DFT results

formula; symmetry; case; method; remark; result; experiment
FePtSe; P-3m1; -; r2SCAN+D3(BJ); -; "power reflection coefficient at 589 nm 41.63 %; index of refraction n for 589 nm light 2.549; absorption index k at 589 nm 2.207; index of refraction n for 193 nm light 1.752; absorption index k at 193 nm 1.784"; -
BaSrGeAs2; P21, No. 4; -; DFT-PBEsol; -; hole eff. mass (directional harmonic avg.) 0.666 m_0; -
pentacene (C22H14); P-1, No. 2; pressure: 2 GPa; r2SCAN+D4; -; atomic volume 8.2 Å³/atom; C22H14 (P-1) at ambient pressure: volume = 9.68 Å³/atom (293 K, diffraction)
Pd6Co; C2/m, No. 12; -; DFT-r2SCAN; -; average nearest-neighbor distance at the 12-coordinate Co site 2.721 Å; -
Mn8V3CrIr4; Pm-3m, No. 221; -; DFT-r2SCAN; doubtful; magnetic moment 1.09 μ_B/atom; -
Nb4W; I4/m, No. 87; -; DFT-r2SCAN; -; "ρ_calc 10.53 g/cc; avg. NN distance rNN 2.801 Å; cell length a 7.337 Å; c-axis length 3.253 Å; average nearest-neighbor distance at the 14-coordinate Nb site 3.024 Å"; -
K3NiO2; P42/mnm, No. 136; -; rSCAN; -; calculated E_gap 0.78 eV; -
K2N2Cl; C2/m, No. 12; uniaxial strain ∥ [100]: +1.5%; DFT-r2SCAN; -; "longest K–X distance (X = first-shell neighbor) 3.138 Å; average strain perpendicular to the loading direction -0.450 %"; -
PbZn3Se2Te2; Pmm2, No. 25; in the CdZn3Se2Te2 lattice; DFT-PBEsol; -; conduction-band effective mass 0.24 m_0; -
LaAu2InO4; C2/m, No. 12; -; DFT-HSE06; -; formation enthalpy -1.62 eV/atom; -
PdAu2In; P3m1, No. 156; uniaxial strain ∥ [11-20]: -0.75%; DFT-PBEsol; -; "mean density of states in a window of roughly ±0.2 eV centred on EF 0.355 states/eV per atom; average electron speed at the Fermi level 7.544 10⁵ m/s; energy difference ΔE with respect to the unstrained lattice -0.010 meV atom⁻¹; uniaxial tensile stress (negative in compression) 0.005 GPa"; -
Cu2Sc2Se2TeS; P1, No. 1; -; DFT-PBEsol; -; atomic volume 20.3 Å³/atom; -
BaAuAlF6; P312, No. 149; pressure: 1.5 GPa; DFT-r2SCAN; -; atomic volume 15.9 Å³/atom; -
V3Cr3RhGa; R3, No. 146; in the V3Mo3RhGa lattice; MGGAC; doubtful; magnetic moment 0.40 μ_B/atom; -
Cd4Mg3S2Se5; R3m, No. 160; (11-20)-plane biaxial strain: -1.2%; SevenNet-l3i5+D3(BJ) (machine-learned potential); -; "energy difference ΔE with respect to the unstrained lattice 2.298 meV atom⁻¹; average in-plane stress (tensile positive) -1.492 GPa"; -
C40 chromium disilicide; -; uniaxial strain ∥ [0001]: +1%; SevenNet-l3i5 (machine-learned potential); -; lowest q = 0 optical phonon frequency ν_opt (minus sign if imaginary) 124.1 cm⁻¹; -
Ba2Bi2Se7; Imma, No. 74; -; DFT-r2SCAN; -; calculated E_gap 0.00 eV; -
TaCr3S8; R-3m, No. 166; magnetic ordering: UUD; DFT-HSE06; -; maximum local spin moment 2.824 μ_B; -
indium bismuthide (InBi); P-6m2, No. 187; uniaxial strain ∥ [0001]: -1%; DFT-HSE06; -; atomic volume 29.0 Å³/atom; unstrained InBi (P4/nmm): volume = 29.88 Å³/atom (diffraction)
SeOCl2; P21/m, No. 11; -; TASK; -; calculated min. direct gap 4.326 eV; -
C6H18Cr2N12; R-3; -; rVV10; doubtful; conduction-band effective mass 5.03 m_0; -
Mn6O; P-31m, No. 162; -; DFT-PBEsol; -; B0 306 GPa; -
TaMoCN; P3m1, No. 156; P3m1 ordering, 12% unlike pairs; DFT-PBEsol; -; atomic volume 10.5 Å³/atom; -
C14H24N2NiO15P4; C2/c, No. 15; pressure: 4 GPa; mBEEF; -; maximum local spin moment 1.673 μ_B; -